Computed values

PET-OMAD-S (machine-learned potential) gives HfZn2 [P-3m1] a volume per atom of 16 Å3/atom. Experiment gives HfZn2 (Fd-3m) a volume of 16.34 Å³/atom (diffraction). DFT-r2SCAN predicts that Cs2KAlCl6 [Fm-3m] has a volume per atom of 30 Å3/atom. optB88-vdW predicts that Hf2PS2 [R-3m] has a volume per atom of 21 Å3/atom. HSE06+D3 gives ZrSnSSe3 [P3m1] (under 1.5 GPa pressure) a volume per atom of 24 Å3/atom. DFT-PBEsol gives CdHgZn2S4 [Cm] (-0.75% strain applied along the [010] axis) a volume per atom of 22 Å3/atom. DFT-HSE06 gives In3NAs2 [Imm2] a volume per atom of 23 Å3/atom. DFT-r2SCAN gives Na2PbCdCl6 [R3] (+1% strain applied along the [1-100] axis) a volume per atom of 27 Å3/atom. DFT-r2SCAN predicts that TaWMo4 [Cmmm] has a volume per atom of 16 Å3/atom.